Task: estimate the BEEF-vdW result for the (010) face of CrPtNi3 in C2/m (7.2 Å thick film).
Answer: density of states within about 0.2 eV of the Fermi energy 1.617 states/eV per atom

Q: What does HSE06 give for the (101) face of Mn2AgAl3 in P4/mmm (10.7 Å thick film)?
A: The density of states within about 0.2 eV of the Fermi energy is 0.304 states/eV per atom, the spin polarization near the Fermi level is -20.23 % and the largest local magnetic moment (spin contribution) is 4.190 μB.

Task: estimate the LDA result for the (001) surface of YNiAl3 in Pnma (21.1 Å film).
Answer: density of states within about 0.2 eV of the Fermi energy 0.441 states/eV per atom

Task: estimate the MS-B86bl result for the (10-10) surface of HfN in P63/mmc (13.5 Å film).
Answer: density of states within about 0.2 eV of the Fermi energy 0.329 states/eV per atom

Q: What does HSE06 give for the (101) face of MgCu2Zn4 in I4/mmm (7.7 Å thick film)?
A: The density of states within about 0.2 eV of the Fermi energy is 0.300 states/eV per atom.

Q: What does mBEEF give for the (10-10) face of Ni2InGa2 in P-3m1 (11.0 Å thick film)?
A: The density of states within about 0.2 eV of the Fermi energy is 0.441 states/eV per atom.

Q: What does r²SCAN give for the (010) face of NiCu2Al2 in Cm (5.3 Å thick film) (remark: doubtful)?
A: The density of states within about 0.2 eV of the Fermi energy is 0.364 states/eV per atom.

Task: estimate the PBEsol result for L10 VRh.
Answer: density of states within about 0.2 eV of the Fermi energy 1.064 states/eV per atom and Fermi velocity averaged over the Fermi surface 4.492 10⁵ m/s

Task: estimate the SOGGA result for U2Pd2In in P4/mbm.
Answer: density of states within about 0.2 eV of the Fermi energy 2.802 states/eV per atom, spin polarization near the Fermi level 69.57 % and largest local magnetic moment (spin contribution) 1.947 μB
Experimentally, it has an ordered moment of 1.6 μB (for U, give or take 0.2, at 10 K, by neutron diffraction).

Task: estimate the N12 result for the (110) surface of RuIr4Co3 in P4/mmm (5.6 Å film).
Answer: density of states within about 0.2 eV of the Fermi energy 1.852 states/eV per atom, spin polarization near the Fermi level -18.76 % and largest local magnetic moment (spin contribution) 1.483 μB

Q: What does mBEEF give for the (100) face of VHfTaC3 in I4mm (9.4 Å thick film)?
A: The density of states within about 0.2 eV of the Fermi energy is 0.346 states/eV per atom.

Q: What does HSE03 give for a (100) film of Ca2Ni2Ge (about 9 Å thick (on the ordered crystal's own axes)) (remark: doubtful)?
A: The density of states within about 0.2 eV of the Fermi energy is 0.498 states/eV per atom.

Task: estimate the r²SCAN result for a (001) film of MgScNi (about 8 Å thick (on the ordered crystal's own axes), with Zn for the outermost Mg).
Answer: density of states within about 0.2 eV of the Fermi energy 0.824 states/eV per atom

Task: estimate the LDA result for the (100) face of In4SbTe3 in I4/mmm (15.3 Å thick film) (remark: doubtful).
Answer: density of states within about 0.2 eV of the Fermi energy 0.416 states/eV per atom

Task: estimate the r²SCAN result for the (110) surface of Ta2Mo3 in P4/mmm (9.0 Å film) (remark: doubtful).
Answer: density of states within about 0.2 eV of the Fermi energy 0.664 states/eV per atom

Task: estimate the LDA result for a thin (010)-oriented layer of Ta2NbP (roughly 14 angstroms thick, using the ordered phase's crystallographic axes).
Answer: density of states within about 0.2 eV of the Fermi energy 0.694 states/eV per atom